Computed values

When CoRh3Cu4Al8 (space group Imm2) (+1.5% biaxial strain in the (001) plane) is calculated with AM05, the density of states within about 0.4 eV of the Fermi level is 0.142 states/eV per atom.
When Ta2Cr3Ru (space group R-3m) is calculated with r2SCAN, the density is 12.21 g/cm³, the mean distance to the nearest neighbour is 2.573 Å, the lattice constant a is 4.832 Å, the lattice constant c is 12.49 Å and the mean distance from the Ru site to its 6 nearest neighbours is 2.506 Å.
When TaRh2 (space group Immm) is calculated with PBEsol+DMFT, the largest lasting moment of a d shell in the paramagnet is 0.096 μB, the largest instantaneous moment of a d shell is 1.251 μB and the mass enhancement of the quasiparticles is 1.122.
We ran PET-OMat-S+D3(BJ) (machine-learned potential) on NiAs-type beryllium selenide (at 6 GPa) and found that its volume is 14 Å³ per atom.
We ran MACE-MPA-0 (machine-learned potential) on YHfZr6Cu4 (space group I4mm) and found that its formation energy is -0.1 eV per atom.
We ran HSE06 on Pb3SnTeSSe2 (space group C2/m) and found that its computed band gap is 0.6 eV.
When CeNi (space group Pm-3m) is calculated with r2SCAN, the bulk modulus is 87 GPa. Measurements on CeNi (Cmcm) find a bulk modulus of 22 GPa (powder, 298 K, X-ray diffraction in a diamond anvil cell).
We ran TM on Fe4Cd3Ge (space group P4/mmm) and found that its net magnetic moment is 1.1 μB per atom.